Simulation summary

| Formula | Space group | Case | Method | Remark | Calculated minimum direct energy gap [eV] | measured |
|---|---|---|---|---|---|---|
| MoO3-II | - | nanosheet, 1L | LDA | - | 2.476 | MoO3 (orthorhombic alpha-MoO3, Pnma): smallest direct gap 3.2 eV (nanostructure, diffuse reflectance spectroscopy) |
| GaAs | R-3m | - | PBEsol | doubtful: the gap is so narrow that the bands may be crossed or inverted | 0.376 | GaAs (F-43m): band gap 1.43 eV (bulk) |